1. Fe1 Ir3 (Pm-3m), +2.25% biaxial strain in the (111) plane: PBEsol+DMFT (remark: doubtful: differences from other cells or methods may come from unequal k-meshes, smearings or other settings) largest lasting moment of a d shell in the paramagnet 1.161 μB, largest instantaneous moment of a d shell 2.174 μB, mass enhancement of the quasiparticles 1.613
2. Hf1 Ni1 O6 Sr2 (P4/mmm), P4/mmm order with 33% unlike pairs: PBEsol+DMFT calculated band gap 0.0 eV
3. Al1 Mo1 O2 (R-3m), at 12 GPa: mBEEF volume 10 Å³/atom
4. B2 Ba1 Bi1 O7 Sb1 (R3): RS-DDH calculated smallest direct gap 4.700 eV
5. C2 Ge13 Si1 (Cm), -2% uniaxial strain along [001]: PET-MAD-S 1.6+D3(BJ) (machine-learned potential) volume 19 Å³/atom
6. Al1 Pb1 Y4 Zn4 (P4/m), -2.4% biaxial strain in the (100) plane: r²SCAN calculated band gap 0.0 eV
7. Ge2 Mo1 Si4 Ta2 (C2), at 6 GPa: N12 density of states within about 0.2 eV of the Fermi level 0.318 states/eV per atom
8. Zr3Bi2Sb (Cmcm), -3% uniaxial strain along [010]: r²SCAN volume 24 Å³/atom
9. Cu1 Ge1 S3 Y1 (P21/m): PBEsol volume 20 Å³/atom
10. Hf1 Si1 W1 (P-62m): PET-OMat-S (machine-learned potential) elastic constant C44 119.9 GPa, Poisson's ratio (Hill average) 0.288, longitudinal speed of sound in a polycrystal 4.937 km/s, transverse speed of sound in a polycrystal 2.692 km/s, elastic Debye temperature 350.6 K
11. zinc-blende SiGe (F-43m), +1% uniaxial strain along [001]: Tersoff (force field) volume 21 Å³/atom
12. rhombohedral MoS2: r2SCAN+D3(BJ) calculated smallest direct gap 1.808 eV
13. Ge1 Hf1 O3 (Pm-3m): TASK (remark: doubtful) hole mass (harmonic mean over directions) 1.585 m_e
14. Cd2 Mn2 S1 Se3 (P1), +2.4% uniaxial strain along [001]: GW (G0W0@r2SCAN) calculated band gap 2.2 eV
15. Al2 Mg6 Sr1 (P4/mmm): TM formation energy 0.0 eV/atom
16. NbRh2Cu3Al2 (P3m1): SevenNet-0 (machine-learned potential) elastic constant C44 25.92 GPa, Poisson's ratio (Hill average) 0.431, longitudinal speed of sound in a polycrystal 5.194 km/s, transverse speed of sound in a polycrystal 1.808 km/s, elastic Debye temperature 249.8 K
17. Br6 Cs1 Ga1 (P1): GW (G0W0@r2SCAN) calculated smallest direct gap 5.058 eV
18. A15 Nb3Pt (Pm-3n), -3% biaxial strain in the (110) plane, other dimensions held: PET-OMat-S (machine-learned potential) energy relative to the unstrained cell 47.77 meV/atom, mean in-plane stress, positive in tension -15.71 GPa
19. Cs2 F9 K1 V2 (P63/mmc): r²SCAN largest spin moment on one atom 1.870 μB
20. Au2 Ga1 Mg1 (Fm-3m), +2.4% biaxial strain in the (001) plane, other dimensions held: r2SCAN+D4 density of states within about 0.2 eV of the Fermi level 0.284 states/eV per atom, mean Fermi velocity 11.20 10⁵ m/s
21. n-decane (C10H22), at 1.5 GPa: r2SCAN+D3(BJ) electron effective mass 0.77 m_e
22. In1 Pt2 Sb1 Ti2 (I-42d), -1.2% biaxial strain in the (001) plane: r²SCAN volume 20 Å³/atom
23. L12 Pd3Sn (Pm-3m), -2% biaxial strain in the (001) plane: LDA energy relative to the unstrained cell 9.435 meV/atom, mean in-plane stress, positive in tension -5.345 GPa
24. Cl8 F3 H1 La4 (Imm2), at 1.5 GPa: HSE06+D3 calculated band gap 5.5 eV
25. Pd2 Rh3 (R-3m): SevenNet-l3i5 (machine-learned potential) formation energy 0.0 eV/atom
26. Fe2 Pd1 Pt1 Te8 (C2/m), +1% biaxial strain in the (001) plane: PBEsol density of states within about 0.4 eV of the Fermi level 0.731 states/eV per atom, spin polarisation near the Fermi level -39.35 %, largest spin moment on one atom 1.014 μB, energy relative to the unstrained cell 1.115 meV/atom, mean in-plane stress, positive in tension 0.867 GPa
27. C5 Fe1 Se5 (C2/c), +1% biaxial strain in the (100) plane: HSE06 calculated band gap 2.2 eV
28. Ba2 Se2 Te1 (I4/mmm): PBEsol electron effective mass 0.41 m_e
29. C1 Si1 (P3m1), +0.75% shear strain between [11-20] and [0001]: SCAN0 calculated smallest direct gap 4.898 eV, median energy of the optical transitions 9.720 eV [experiment: unstrained C1 Si1 (cubic, F-43m): smallest direct gap 6.0 eV (300 K)]
30. C8H7BrO2 (P-1), +2% biaxial strain in the (001) plane: rVV10 volume 11 Å³/atom [experiment: unstrained C8H7BrO2 (P-1): volume 10.70 Å³/atom (173 K, diffraction)]
31. Bi1 La1 O4 (C2/c), +1% uniaxial strain along [010]: r²SCAN volume 15 Å³/atom
32. Cu3 Hf1 Zr2 (P4/mmm): r2SCAN+rVV10 (remark: doubtful: the cells may be in different spin or electronic states, so their differences needn't come from the stated change) formation energy -0.1 eV/atom